crystal & space group & system & experimental value & functional & remark & result \\
\hline
indium bismuthide (100) & P4/nmm & d_slab = 9.8 Å & - & PBEsol & doubtful & N(E) within ~0.2 eV of EF 0.397 states/eV per atom \\
Mg₂ZnO₃ (001) & I4/mmm & d_slab = 19.0 Å & - & PBE & - & E_vac − E_CBM 2.21 eV \\
lithium thiogallate (101̄0) & P3̄m1 & d_slab = 12.2 Å & bulk LiGaS2 (orthorhombic Pna21): band gap = 4.15 eV (single crystal, optical absorption) & PBEsol & - & theoretical energy band gap 1.41 eV \\
GeTiO3 & R-3 & sheet, 2 layers & - & HSE06 & - & E_vac − E_VBM 5.89 eV \\
CaZn₂Sb₂ (101̄1) & P3̄m1 & d_slab = 3.5 Å & - & PBE & - & E_vac − E_VBM 4.31 eV \\
GeSi₂C₂Sn & P3m1 & - & - & PBEsol & - & a 3.492 Å; length of lattice vector c 17.61 Å \\
MgZn₂S₃ & P3m1 & Te atom occupying a S lattice site (site 5 of 6), on 1 of 24 sublattice sites & - & PBE & doubtful: it includes the strain energy of another functional's geometry & substitution energy E_sub 1.81 eV \\
Si3H & - & sheet, with Br for the outermost H & - & PBEsol & - & E_vac − E_CBM 4.59 eV \\
PbPTe3 & R-3 & sheet, 1 layer & - & LDA & doubtful: it includes the strain energy of another functional's geometry & formation energy from the elements 0.02 eV/atom \\
CoNiCu (010) & Imm2 & d_slab = 5.3 Å & - & PBE & - & N(E) within ~0.2 eV of EF 1.247 states/eV per atom; spin polarization near the Fermi level -74.12 %; largest local magnetic moment (spin contribution) 1.841 μB \\
WMoSe4 & Pmmn & sheet, 1 layer & - & r2SCAN+rVV10 & - & E_vac − E_CBM 3.77 eV \\
CdZn₂S₃ & P3m1 & Sb atom occupying a Cd lattice site, on 1 of 4 sublattice sites & - & WC & - & total magnetic moment per cell 0.998 μB; largest local magnetic moment (spin contribution) 0.499 μB \\
gallium arsenide (110) & - & d_slab = 8.0 Å & surface energy = 0.86 J/m² (zinc-blende, (110) face) & PET-OMAD-S (machine-learned potential) & - & surface energy σ 0.64 J m-2 \\
TaAs2 & C2/m & P substituting for As (5-fold site), 8.33% P & - & HSE06 & - & theoretical HOMO-LUMO energy gap ΔEHL 0.133 eV \\
MgCdZn₂O₄ (010) & Amm2 & d_slab = 4.0 Å & - & PBE+D4 & - & WF 5.58 eV \\
Zr3TaC4 & Pm-3m & - & - & PBE & doubtful: it includes the strain energy of another functional's geometry & mixing energy relative to ZrC and TaC in the Fm3̄m structure -14.69 meV/atom \\